Computed values

According to BLYP, B₃Cr₅ (space group I4/mcm) has a spin magnetic moment μS on the chromium atom of 0.00 μ_B. According to AM05, AlB2-type B₂Cr (space group P6/mmm) has a spin magnetic moment μS on the chromium atom of 0.86 μ_B. Experiment gives it an ordered moment of 0.5 μB (hexagonal C32 (AlB2-type), single crystal, for Cr, neutron scattering). At the AM05 level, CrSb₂ (space group Pnnm) shows a spin magnetic moment μS on the chromium atom of 2.41 μ_B. Experimentally, it has an ordered moment of 1.9 μB (orthorhombic marcasite, for Cr, neutron diffraction). At the DFT (LDA) level, Cr₂Se₄Zn (space group Fd3̄m) shows a spin magnetic moment μS on the chromium atom of 2.59 μ_B. As measured, Cr2Se4Zn (Fd-3m) has an ordered moment of 3 μB (for Cr, 4.2 K). According to optB88-vdW, Cl₂Cr (space group Pnnm) has a spin magnetic moment μS on the chromium atom of 3.32 μ_B. As measured, Cl2Cr (Pnnm) has an ordered moment of 3.68 μB (for Cr, 4.2 K). According to rVV10, CrS (space group C2/c) has a spin magnetic moment μS on the chromium atom of 2.99 μ_B. As measured, it has an ordered moment of 3.4 μB (monoclinic, for Cr, neutron diffraction). At the hybrid DFT (HSE06) level, rutile CrO2 (space group P42/mnm) shows a spin magnetic moment μS on the chromium atom of 1.81 μ_B. According to PBE+D3, clinopyroxene CrGe₂LiO₆ (space group P2₁/c) has a spin magnetic moment μS on the chromium atom of 2.30 μ_B. Experimentally, it has an ordered moment of 2.33 μB (for Cr).